Simulation summary

In experiments on LaBr3 (P63/m), the volume is 30.98 Å³/atom (diffraction). r2SCAN meta-GGA predicts that LaBr3 (P63/mmc) has a V/N of 29.3 Å^3/atom.

SG4 predicts that ordered Sn₂MgS₁.₅Se₁.₅ (C2/m, monoclinic) (at 6 GPa) has a DOS within ~0.4 eV of E_F of 0.088 states/eV per atom.